rhombohedral Sn<sub>2</sub>HfGeO<sub>6</sub> in No. 146, lattice fixed to that of Sn<sub>2</sub>HfSiO<sub>6</sub>; HSE12; computed direct band gap 4.005 eV
YMnPdGe2 in I-4m2; r²SCAN; total magnetic moment per atom 0.80 μB/atom
trigonal ScGaAlN<sub>3</sub> in No. 156, [0001], [11-20] shear strain component = +3.6%; PBEsol; E(ε) − E(0) 4.620 meV per atom; shear stress τ 4.237 GPa
NiPt in P2/m, +3% uniaxial strain along [001]; vdW-DF2; electronic density of states near the Fermi level (within about 0.4 eV) 1.506 states/eV per atom; spin polarization P close to the Fermi level -34.89 %; maximum atom-resolved spin moment 0.670 Bohr magnetons [expt.: unstrained Ni0.5Pt0.5 (alloy, Fm-3m): ordered moment = 0.28 μB (for Ni, magnetic diffuse neutron scattering)]
monoclinic C<sub>6</sub>Cl<sub>4</sub>S<sub>4</sub> in No. 14, uniaxially strained by -1.2% along [001]; r2SCAN+D3(BJ); maximum first-shell S–neighbour separation r<sub>max</sub> 1.759 Å; mean transverse strain ε<sub>trans</sub> -0.045 %
Tl4Bi3Sb in I4/mmm; PBEsol; lowest optical phonon frequency at Γ (imaginary shown as negative) -41.19 cm⁻¹
K2TeBrCl5 in I4mm, -2.4% uniaxial strain along [100]; evGW0@r2SCAN; computed direct band gap 4.437 eV
orthorhombic TaV<sub>3</sub>Ni<sub>4</sub> in No. 25, lattice fixed to that of TaV<sub>3</sub>Pd<sub>4</sub>; r²SCAN; average nearest-neighbor distance ⟨d<sub>NN</sub>⟩ 2.556 Å; average nearest-neighbor distance at the 14-coordinate Ni site 2.848 Å